How well do first-principles methods describe Co(C6H6O2N4S)2(NO3)2 (P-1)?

Volume. Calculations give 11.22 Å³/atom with r²SCAN and 10.54 Å³/atom with r2SCAN+rVV10. Experiment gives 11.17 Å³/atom (293 K, diffraction).